Crystal; Symmetry; System; Functional; Remark; Result; observed
BeZn3SeTe2S; Pmm2, No. 25; -; DFT (PBEsol); -; bulk modulus B 62 GPa; -
Ti3Se; R-3c, No. 167; -; MACE-MPA-0 (machine-learned potential); -; volume 18.8 A^3/atom; -
dihafnium silicide; I4/mcm, No. 140; -; DFT (PBEsol); -; lowest ω_opt(Γ) (< 0 if imaginary) 108.9 cm-1; -
HfZr2Se3Te3; P3m1, No. 156; under an applied pressure of 4.5 GPa; r2SCAN+D3(BJ); without LO-TO splitting; highest optical phonon frequency at Γ 261 cm-1; -
V2Co3Al; P4/mmm, No. 123; -; AM05; -; "average DOS within approximately ±0.2 eV of the Fermi level 0.914 states/eV per atom; DOS spin polarization near EF 50.83 %; maximum site-projected spin moment 1.357 μB"; -
InGaAlN3; Pmm2, No. 25; -; DFT (PBEsol); -; effective mass of electrons 0.15 m0; -
HfV3N4; Pmm2, No. 25; keeping the HfNb3N4 lattice; DFT (r2SCAN); doubtful; "average DOS within approximately ±0.2 eV of the Fermi level 0.458 states/eV per atom; DOS spin polarization near EF 18.75 %; maximum site-projected spin moment 1.592 μB"; -
Li2GaBS4; I-4, No. 82; -; MACE-MPA-0+D3(BJ) (machine-learned potential); -; volume 16.9 A^3/atom; -
BaCaIn2Al2Te8; P422, No. 89; biaxially strained by -3% in the (001) plane; DFT (r2SCAN); -; strain along the (001) plane normal 1.230 %; -
Al7NAs6; R3, No. 146; -; hybrid DFT (HSE06); -; calculated band gap Eg 1.93 eV; -
BeZn2STeSe; C2; -; DFT (r2SCAN); -; static dielectric constant κ 9.6; -
Cu2ZnSiS4; Pc; +2% uniaxial strain along [100]; DFT (PBEsol); -; "lowest ω_opt(Γ) (< 0 if imaginary) 68.52 cm-1; mean high-frequency relative permittivity 7.797; directionally averaged long-wavelength refractive index 2.792"; -
MgPt6Sn; P4/mmm, No. 123; -; MACE-MPA-0 (machine-learned potential); -; bulk modulus B 186 GPa; -
Cd5HgSe6; P3m1, No. 156; -; PET-MAD-S 1.6 (machine-learned potential); -; "average lattice thermal conductivity at 300 K 1.881 W/m-K; κph(300 K) perpendicular to the c axis 2.065 W/m-K; c-axis component of the lattice thermal conductivity tensor at 300 K 1.515 W/m-K; mean κ_lat of the monoisotopic crystal at T = 300 K 1.905 W/m-K"; -
Ta3NbN4O4; P1; -; WC; -; ΔHf -2.25 eV atom⁻¹; -
double perovskite MgLa2GeO6; -; -; r2SCAN+D3(BJ); -; "lowest ω_opt(Γ) (< 0 if imaginary) 42.96 cm-1; mean high-frequency relative permittivity 4.386; directionally averaged long-wavelength refractive index 2.094; birefringence n∥ − n⊥ relative to the optic axis -0.039"; -
MoRu3; Pmmn, No. 59; -; DFT (r2SCAN); -; electrical resistivity at 300 K 22.4 μΩ-cm; -
Ca3SeC3; Cmmm, No. 65; uniaxial [010] strain of +1%; PBEsol+D4; without LO-TO splitting; highest optical phonon frequency at Γ 1669 cm-1; -
Cd2InGa3O8; R-3m, No. 166; -; DFT (PBEsol); -; "Voigt–Reuss–Hill shear modulus 54.53 GPa; VRH Young's modulus 147.0 GPa; elastic modulus C11 236.5 GPa; elastic modulus C12 113.9 GPa; elastic modulus C13 112.9 GPa"; -
In2AlGaSe4; P1, No. 1; biaxially strained by +0.8% in the (001) plane; DFT (PBEsol); doubtful; "mean high-frequency relative permittivity 11.71; directionally averaged long-wavelength refractive index 3.422"; -
BaMgOS; P63mc, No. 186; keeping the BaCdOS lattice; DFT (PBEsol); without LO-TO splitting; highest optical phonon frequency at Γ 612 cm-1; -
TaNbCN; P-3m1, No. 164; -; DFT (PBEsol); -; volume 11.1 A^3/atom; -
B2 TiCo; -; -; DFT (r2SCAN); -; "unit cell dimension a 2.988 angstrom; volumetric mass density 6.645 g/cc; average nearest-neighbor distance 2.588 angstrom; mean Ti–neighbor distance (8 nearest neighbors) 2.588 angstrom"; a = 2.986 Å (powder, X-ray diffraction)
Cs2Hg2Br2I3Cl; Pm, No. 6; -; DFT (PBEsol); doubtful: the cell and its end members may not have kept one structure; enthalpy of mixing ΔH_mix from the P21/m end members CsHgBrI2 and CsHgBrCl2 3.408 meV atom⁻¹; -
In4P3N; Cm, No. 8; -; DFT (r2SCAN); -; ΔHf -0.18 eV atom⁻¹; -
CrSnO2; P63/mmc, No. 194; -; TASK; -; net spin moment 0.75 Bohr magnetons per atom; -
MgIn2Sc3Cu6; Immm, No. 71; -; PET-OMat-S (machine-learned potential); -; volume 16.4 A^3/atom; -
Ti3TaC2; R-3m; -; N12; -; average DOS within approximately ±0.4 eV of the Fermi level 0.659 states/eV per atom; -
Pd2Cd5Au; Cmmm; -; DFT (LDA); -; ΔHf -0.26 eV atom⁻¹; -
Pb2HgZn3Te6; P3m1, No. 156; -; PBEsol0; -; calculated band gap Eg 1.41 eV; -
Mg2Ru2P; P4/mbm; -; DFT (r2SCAN); -; volume 15.6 A^3/atom; -
InGa4Al3Sb8; R3m; -; DFT (r2SCAN); -; effective mass of electrons 0.04 m0; -